Calculated properties

[PBE] TiHf2N3 (space group P-3m1) (remark: doubtful: it includes the strain energy of another functional's geometry): formation energy = -1.8 eV atom⁻¹
[PBEsol] TiMoC (space group P3m1): formation energy = -0.5 eV atom⁻¹
[PBE] V2MoB6 (space group R-3m): formation energy = -0.6 eV atom⁻¹
[LDA] In4P3Bi (space group P-43m): formation energy = -0.1 eV atom⁻¹
[PBEsol] CdMgSSe (space group P3m1): formation energy = -0.9 eV atom⁻¹
[r2SCAN+rVV10] YB6 (space group Pm-3m) (remark: doubtful: it includes the strain energy of another functional's geometry): formation energy = -0.5 eV atom⁻¹
[PBE] full-Heusler Pd2LiGe: formation energy = -0.6 eV atom⁻¹
[PET-OMAD-S (machine-learned potential)] Al5W (space group P6322): formation energy = -0.1 eV atom⁻¹
[MS2] TaTiWC3 (space group I4mm) (remark: doubtful: it includes the strain energy of another functional's geometry): formation energy = -0.4 eV atom⁻¹
[PET-OMat-S (machine-learned potential)] Al3P2As (space group I-4m2): formation energy = -0.6 eV atom⁻¹
[PBEsol] VMoN2 (space group Pmm2): formation energy = -1.0 eV atom⁻¹
[LDA] Al5MoNbTi (space group P4/mmm) (remark: doubtful: it includes the strain energy of another functional's geometry): formation energy = -0.3 eV atom⁻¹
[r2SCAN] W2MoTa (space group P4/mmm): formation energy = -0.1 eV atom⁻¹
[PBEsol] L12 HfAl3 (space group Pm-3m): formation energy = -0.4 eV atom⁻¹; vs observed: HfAl3 (I4/mmm): formation enthalpy = -148 kJ/mol (give or take 0.021, at 300 K, by direct drop calorimetry)
[r2SCAN] Al2LaGe2 (space group P-3m1): formation energy = -0.6 eV atom⁻¹